How well do first-principles methods describe LaSeF (P63/mmc)?

Band gap
- calculated, DD-r2SCANH with spin-orbit coupling: 2.96 eV
- calculated, r2SCAN: 2.14 eV
- calculated, r2SCAN+rVV10: 2.08 eV
- calculated, HSE06@PBE: 2.81 eV
- calculated, PBEsol+SOC: 1.48 eV
- calculated, AM05: 1.71 eV
- calculated, HISS+SOC: 2.85 eV
- calculated, TPSS: 1.78 eV
- calculated, HSE06: 2.62 eV
- calculated, r2SCAN+D4: 2.13 eV
- calculated, LDA: 1.57 eV
- calculated, PBEsol: 1.56 eV
- experiment: 2.81 eV (powder, diffuse reflectance)

Lattice constant c
- calculated, PBEsol: 8.123 Å
- calculated, r2SCAN: 8.239 Å
- experiment: 8.188 Å

Lattice constant a
- calculated, r2SCAN: 4.219 Å
- calculated, PBEsol: 4.176 Å
- experiment: 4.217 Å